Simulation summary

At the DFT (PBEsol) level, Te-I shows an atomic volume of 32.1 Å³/atom. In the lab, it shows a volume of 34.00 Å³/atom (diffraction). At the DFT (r2SCAN) level, TaCo₂Cu (11-20) (P3m1) (8.0 Å film) shows a total magnetic moment per atom of 0.82 μB per atom. At the PBE+D3(BJ) level, a Si substitutional on N (Si(N)) (next to 3 Al and 1 In) in ordered In₀.₅Al₀.₅N (Cm) (under +1% of biaxial strain in the (10-10) plane (on the ordered crystal's own axes), 1 in 16) shows a total magnetic moment per cell of 1 μB and a maximum site-projected spin moment of 0.170 μB. At the DFT (PBEsol) level, the (11-20) surface of KSrCO3F (P-6m2) (5.2 Å film) shows a CBM depth below vacuum of 1.65 eV. According to PBE+D3(BJ), a two-dimensional crystal of SnSSe (P2₁/m) (1 layer) has an average nearest-neighbor distance of 2.629 angstrom, a thickness between the outermost atoms of 3.248 angstrom, a lattice constant a of 3.748 angstrom and a b of 6.474 angstrom. At the DFT (r2SCAN) level, a sheet of Pb8Se5S3 shows a computed bandgap energy of 1.81 eV. At the r²SCAN+D4 level, ordered CdS₀.₅Se₀.₅ (11-20) (P3m1) (8.6 Å film) (remark: doubtful: it includes the strain energy of another functional's geometry) shows a surface formation energy of 0.43 J/m2. At the DFT (r2SCAN) level, BaTaS₃ (10-10) (P6₃/mmc) (11.7 Å film) shows a work function Φ of 2.82 eV. At the DFT (PBEsol) level, a Zr substitutional on Hf (Zr(Hf)) in HfMoFe₂Sb₂ (R3m) (1 in 4) shows a lattice constant a of 4.189 angstrom, a c of 20.37 angstrom, a doped-site bond distance d_avg, averaged over the 10 nearest neighbours of 2.828 angstrom and a relative change in volume per atom of 0.239 %. According to DFT (PBE), a Br substitutional on Te (Br(Te)) (6-fold site) in a sheet of Sb₂Te₃ (16.7% Br) has a thickness between the outermost atoms of 7.344 angstrom, a doped-site bond distance d_avg, averaged over the 6 nearest neighbours of 3.254 angstrom and a change in the in-plane area per atom of 2.439 %. According to DFT (PBE), La₂CuSi (110) (P4/mmm) (7.7 Å film) has a work function Φ of 3.25 eV. According to DFT (PBE), In₂AlGaO₆ (Cm) has an average distance between Ga and its 4 nearest neighbours of 1.913 angstrom and an average distance between Al and its 4 nearest neighbours of 1.936 angstrom. According to DFT (LDA), the (010) surface of TiMo (Cmmm) (11.6 Å film) has a surface formation energy of 2.62 J/m2. At the DFT (PBE) level, a thin (100)-oriented layer of TiPt (about 9 Å thick) shows a density of states within about 0.2 eV of the Fermi energy of 1.247 states/eV per atom. According to DFT (PBE), a neutral Se vacancy (V(Se)) in spinel ZnCr₂Se₄ (28-atom cell) (remark: doubtful: the moment doesn't fit the electron count, so bands are partly filled on this k-mesh) has a total magnetic moment per cell of 25.79 μB and a maximum site-projected spin moment of 3.285 μB. At the PBE+D3(BJ) level, a sheet of As4S3Se3 (Cm) (3 layers) shows an average nearest-neighbor distance of 2.433 angstrom, a thickness between the outermost atoms of 18.69 angstrom and an average layer spacing d_avg of 6.507 angstrom. According to DFT (LDA), WS₂ (P6₃/mmc) has a computed bandgap energy of 0.66 eV. Experiment gives it a band gap of 1.3 eV (approximate). At the PBE+D3(BJ) level, a two-dimensional crystal of BiSbSeTe₂ (P2/m) (2 layers) shows an energy of cleavage of 0.43 J/m2. At the SevenNet-l3i5 (machine-learned potential) level, B20 PdAl (001) (4.9 Å film) shows a surface formation energy of 1.26 J/m2. According to optB88-vdW, a two-dimensional crystal of 24H-CdI₂ (2 layers) has an electron band mass of 0.52 m_e. According to HSE06@PBE, a sheet of Li2ReCl6 (R-3) (1 layer) has a computed bandgap energy of 2.92 eV. According to PET-MAD-S 1.6 (machine-learned potential), GeSi₂C₂Sn (11-20) (P3m1) (5.2 Å film) has a surface formation energy of 1.12 J/m2. According to HSE06@PBE, Ba3SrTa2O9 (P-3m1) has a computed bandgap energy of 5.22 eV. According to vdW-DF-cx, Bi₂O₂BrCl (Imma) has a mixing enthalpy with respect to P4/nmm BiOBr and P4/nmm BiOCl of 6.409 meV/atom.